Relaxed structures from a DFT study of In on Mo's site in MoS2 (R3m)

They can include metastable forms and reference structures, such as a clean host or a free molecule. Learned potentials proposed many of the starting structures, and made any amorphous part.

A periodic cell (InMo15S32, charge -1, net moment 2 μB), relaxed in HSE06:
48
Lattice="6.3508 -3.6667 -6.1949 0 7.3333 -6.1949 6.3508 3.6667 6.1949" pbc="T T T"
In 6.354 3.669 -12.368
S 6.352 -1.632 -7.765
S 4.76 0.985 -7.755
S 7.949 0.984 -7.755
S 3.198 3.649 -7.751
S 1.719 6.337 -7.763
S 10.99 6.338 -7.764
S 4.806 6.403 -7.75
S 7.902 6.402 -7.751
S 6.354 3.678 -7.745
Mo 4.748 -0.789 -6.2
Mo 7.961 -0.791 -6.2
Mo 3.187 1.849 -6.201
Mo 9.523 1.848 -6.201
Mo 6.355 1.864 -6.202
Mo 4.778 4.58 -6.202
Mo 7.931 4.58 -6.201
Mo 3.272 7.285 -6.197
Mo 9.436 7.284 -6.198
S 6.355 3.679 -4.66
S 6.353 -1.616 -4.622
S 4.76 0.989 -4.645
S 7.95 0.987 -4.646
S 3.205 3.645 -4.646
S 9.505 3.645 -4.646
S 1.734 6.327 -4.618
S 10.975 6.328 -4.617
S 4.81 6.399 -4.647
S 7.898 6.398 -4.646
S 3.16 7.316 -1.556
S 3.16 1.828 -1.516
S 6.354 1.836 -1.541
S 9.548 1.828 -1.516
S 4.765 4.573 -1.538
S 7.943 4.573 -1.538
S 6.354 7.307 -1.53
Mo 6.355 0 -0.004
Mo 4.769 2.744 -0.002
Mo 7.939 2.745 -0.002
Mo 6.354 5.48 -0.001
Mo 4.734 8.157 -0.001
Mo 7.975 8.157 -0.001
S 3.158 1.828 1.508
S 6.355 1.835 1.537
S 9.551 1.828 1.507
S 4.763 4.572 1.534
S 7.947 4.573 1.534
S 6.354 7.308 1.524

A periodic cell (InMo15S32, charge -1, net moment 2 μB), relaxed in DD-RSH-CAM:
48
Lattice="6.3508 -3.6667 -6.1949 0 7.3333 -6.1949 6.3508 3.6667 6.1949" pbc="T T T"
In 6.354 3.67 -12.368
S 6.352 -1.627 -7.769
S 4.76 0.986 -7.754
S 7.949 0.984 -7.754
S 3.199 3.649 -7.751
S 9.51 3.649 -7.75
S 1.722 6.334 -7.768
S 10.986 6.336 -7.768
S 6.354 3.678 -7.744
S 4.806 6.403 -7.749
S 7.901 6.402 -7.75
Mo 4.75 -0.789 -6.2
Mo 7.959 -0.792 -6.2
Mo 3.186 1.849 -6.201
Mo 9.524 1.848 -6.201
Mo 6.355 1.864 -6.202
Mo 4.778 4.58 -6.202
Mo 7.931 4.58 -6.201
Mo 3.27 7.284 -6.197
Mo 9.437 7.283 -6.198
S 6.355 3.678 -4.661
S 6.353 -1.611 -4.619
S 4.76 0.989 -4.646
S 7.95 0.987 -4.646
S 3.205 3.644 -4.646
S 9.505 3.644 -4.646
S 1.737 6.324 -4.614
S 10.972 6.325 -4.613
S 4.811 6.399 -4.647
S 7.898 6.398 -4.646
S 3.159 1.829 -1.516
S 6.354 1.836 -1.541
S 9.548 1.829 -1.516
S 4.766 4.573 -1.538
S 7.943 4.573 -1.538
S 6.353 7.309 -1.529
Mo 6.355 0.002 -0.004
Mo 4.769 2.744 -0.002
Mo 7.94 2.745 -0.002
Mo 6.355 5.481 -0.001
Mo 4.732 8.159 -0.001
Mo 7.977 8.159 -0.001
S 3.158 1.829 1.508
S 6.355 1.835 1.537
S 9.552 1.828 1.506
S 4.763 4.572 1.534
S 7.946 4.573 1.534
S 6.354 7.309 1.522
